InSSeTi (space group No. 160) / DFT-LDA (remark: doubtful: it includes the strain energy of another functional's geometry) / formation energy: -1.01 eV/atom
K2ZrH6 (space group P-62m) / PET-OMat-S+D3(BJ) (machine-learned potential) / formation energy: -0.41 eV/atom
intermetallic Zr₂NbAu (space group No. 123) / LDA+SOC (remark: doubtful: it includes the strain energy of another functional's geometry) / formation energy: -0.32 eV/atom
In4AlAsSb4 (space group R3m) / GGA-PBEsol / formation energy: -0.08 eV/atom
intermetallic TiRuIrPt (space group No. 47) / GGA-PBEsol / formation energy: -0.65 eV/atom
sodium sulfhydrate (space group No. 11) / AM05 / formation energy: -0.72 eV/atom; vs experiment: NaHS (R-3m): formation enthalpy = -238.9 kJ/mol, or -0.8253 eV/atom (298.15 K)
hafnium manganese germanide HfMnGe (space group No. 189) / GGA-PBEsol / formation energy: -0.56 eV/atom
intermetallic TiCu₂Al (space group No. 216) / SOGGA11 / formation energy: -0.15 eV/atom
aluminum gallium phosphide Al₂GaP₃ (space group No. 146) / WC (remark: doubtful: it includes the strain energy of another functional's geometry) / formation energy: -0.53 eV/atom
Al₂ILiS₃ (space group No. 8) / GGA-PBEsol / formation energy: -1.13 eV/atom
bismuth thiochloride (space group No. 156) / rev-vdW-DF2 / formation energy: -0.77 eV/atom; vs experiment: BiSCl (Pnma): formation enthalpy = -207.5 kJ/mol (powder, 298 K, decomposition pressure measurements)
intermetallic Y₂Cu₂Zn (space group No. 71) / DFT-LDA (remark: doubtful: it includes the strain energy of another functional's geometry) / formation energy: -0.27 eV/atom
K2Mg2AsSb (space group P4mm) / PET-MAD-S 1.6 (machine-learned potential) / formation energy: -0.80 eV/atom
AgCsH₂I₄ (space group No. 97) / MS0 / formation energy: -0.37 eV/atom
intermetallic BaCaZn₂In₂ (space group No. 164) / HSE / formation energy: -0.41 eV/atom
cesium silver gold iodide Cs₆AgAu₃I₂ (space group No. 107) / AM05 / formation energy: -0.70 eV/atom
intermetallic YRhNi (space group No. 74) / AM05 (remark: doubtful: it includes the strain energy of another functional's geometry) / formation energy: -0.58 eV/atom
Al₂Cs₂P₂S (space group No. 12) / GGA-PBEsol / formation energy: -0.81 eV/atom
tantalum palladium germanide TaPdGe (space group No. 187) / PET-OMat-S (machine-learned potential) / formation energy: -0.30 eV/atom
BGaIn₂P₄ (space group No. 6) / GGA-PBEsol / formation energy: -0.14 eV/atom
Sr3Ca3CoCu2Al3 (space group Cm) / HSE / formation energy: -0.03 eV/atom
La4Al3GaO12 (space group P-1) / GGA-PBEsol / formation energy: -3.24 eV/atom
Ca3S2Se (space group P-3m1) / MS-B86bl / formation energy: -2.13 eV/atom
YIn2AlN4 (space group I-4) / DFT-LDA / formation energy: -0.89 eV/atom